Simulation summary

tetragonal MgZn₂Ga₂ (I4/mmm) by r2SCAN → volume 17.4 Å³ per atom
monoclinic KBrCl (C2/m) by r2SCAN+rVV10 → volume 32.8 Å³ per atom
orthorhombic Er₉Fe₁₀Ge₁₀ (Immm) by r2SCAN → volume 17.6 Å³ per atom
monoclinic Dy₅C₂Br₉ (P2₁/c) by r2SCAN+rVV10 → volume 27.9 Å³ per atom [experiment: volume = 28.27 Å³/atom (293 K, diffraction)]
rhombohedral Sr₂Pd₃Sn (R3̄m) by r2SCAN → volume 22.0 Å³ per atom
monoclinic silver fluorosulfate (P2₁) by r2SCAN → volume 13.9 Å³ per atom
monoclinic ZrSe₂S (P2₁/m) by r2SCAN+rVV10 → volume 23.0 Å³ per atom
monoclinic KLiNpSe₃ (P2₁/m) by r2SCAN+rVV10 → volume 28.1 Å³ per atom